Simulation summary

rSCAN run on Ga2SeS (Pmn21, orthorhombic) finished: formation energy per atom = -0.67 eV per atom
PET-MAD-S 1.6 (machine-learned potential) run on Hf3S3Te2Se (P31m), sheet, 1 layer (remark: doubtful: it includes the strain energy of another functional's geometry) finished: formation energy per atom = -1.47 eV per atom
PBE run on MnCo2Pd (P4mm) finished: formation energy per atom = 0.02 eV per atom
PBEsol run on CsRb6Na5O12 (Pmm2) finished: formation energy per atom = -1.03 eV per atom
revPBE run on Ga5P4As (I-4, tetragonal) (remark: doubtful: it includes the strain energy of another functional's geometry) finished: formation energy per atom = -0.41 eV per atom
SevenNet-l3i5 (machine-learned potential) run on Zn5SSe3Te (Imm2, orthorhombic) finished: formation energy per atom = -0.67 eV per atom
PBE run on Sb4Se3Te3 (C2/m, monoclinic) (remark: doubtful: it includes the strain energy of another functional's geometry) finished: formation energy per atom = -0.16 eV per atom
LDA run on Zr3NbC4 (R-3m, rhombohedral) (remark: doubtful: it includes the strain energy of another functional's geometry) finished: formation energy per atom = -0.91 eV per atom
LDA run on PtPdGe2 (Pmn21) (remark: doubtful: it includes the strain energy of another functional's geometry) finished: formation energy per atom = -0.52 eV per atom
r2SCAN run on WTiC2 (R-3m, rhombohedral) (remark: doubtful: it includes the strain energy of another functional's geometry) finished: formation energy per atom = -0.56 eV per atom
optB86b-vdW run on B2 RhAl (Pm-3m) (remark: doubtful: it includes the strain energy of another functional's geometry) finished: formation energy per atom = -1.07 eV per atom [expt.: formation enthalpy -212.7 kJ/mol (powder, direct synthesis calorimetry)]
r2SCAN+rVV10 run on Ti2NbN3 (I4/mmm, tetragonal) (remark: doubtful: it includes the strain energy of another functional's geometry) finished: formation energy per atom = -1.78 eV per atom
PBEsol run on InGaScAl3N6 (Cm, monoclinic) finished: formation energy per atom = -1.11 eV per atom
PBE+D3 run on GaAlNP (P3m1) (remark: doubtful: it includes the strain energy of another functional's geometry) finished: formation energy per atom = -0.49 eV per atom
PBEsol run on Al2In3P3Sb2 (Cm, monoclinic) finished: formation energy per atom = -0.20 eV per atom
SCAN run on Al5InP6 (Cm) (remark: doubtful: it includes the strain energy of another functional's geometry) finished: formation energy per atom = -0.69 eV per atom
PBE run on CV2 (P-3m1) (remark: doubtful: it includes the strain energy of another functional's geometry) finished: formation energy per atom = -0.50 eV per atom [expt.: CV2 (phase not stated): formation enthalpy -147.5 kJ/mol (298 K)]
PBEsol run on SiGeO4 (C2221) (remark: doubtful: it includes the strain energy of another functional's geometry) finished: formation energy per atom = -2.13 eV per atom
MACE-MPA-0 (machine-learned potential) run on kieserite-type ZnH2SeO5 finished: formation energy per atom = -1.14 eV per atom [expt.: formation enthalpy -993 kJ/mol, or -1.14 eV/atom]
WC run on RuNiAl2 (P4/mmm) (remark: doubtful: it includes the strain energy of another functional's geometry) finished: formation energy per atom = -0.68 eV per atom
r2SCAN run on PtSn4 (Ccce, orthorhombic) finished: formation energy per atom = -0.22 eV per atom
r2SCAN run on Mg3Cd (Pm-3m, cubic) (remark: doubtful: it includes the strain energy of another functional's geometry) finished: formation energy per atom = -0.05 eV per atom [expt.: Mg3Cd (P63/mmc): formation enthalpy -22.6 kJ/mol, or -0.0586 eV/atom (298 K)]
revPBE run on BaNCSI (P21/m, monoclinic) (remark: doubtful: it includes the strain energy of another functional's geometry) finished: formation energy per atom = -0.85 eV per atom
PET-OMat-S (machine-learned potential) run on Fe2SeTe (P-6m2, hexagonal) finished: formation energy per atom = 0.05 eV per atom
PBE run on BaSrZr2O6 (I-42m, tetragonal) finished: formation energy per atom = -3.29 eV per atom
PBEsol run on Be2BiI (P3m1, trigonal) finished: formation energy per atom = 0.23 eV per atom
PBEsol run on ZrTiC2 (R-3m, rhombohedral) finished: formation energy per atom = -0.87 eV per atom
WC run on Ba2ScTaS6 (R-3, rhombohedral) (remark: doubtful: it includes the strain energy of another functional's geometry) finished: formation energy per atom = -1.87 eV per atom
PBEsol run on Ta2NbV3N6 (P-6, hexagonal) finished: formation energy per atom = -1.28 eV per atom
r2SCAN run on anosovite-type Ta3N5 (remark: doubtful: it includes the strain energy of another functional's geometry) finished: formation energy per atom = -1.30 eV per atom [expt.: formation enthalpy -849.8 kJ/mol (powder, high-temperature oxide melt drop solution calorimetry)]
rev-vdW-DF2 run on ZrPtSe3Te (Cm), sheet, 1 layer (remark: doubtful: it includes the strain energy of another functional's geometry) finished: formation energy per atom = -0.64 eV per atom
SevenNet-l3i5 (machine-learned potential) run on CaCu5-type LaNi5 (P6/mmm, hexagonal) finished: formation energy per atom = -0.31 eV per atom [expt.: formation enthalpy -158.9 kJ/mol (298 K)]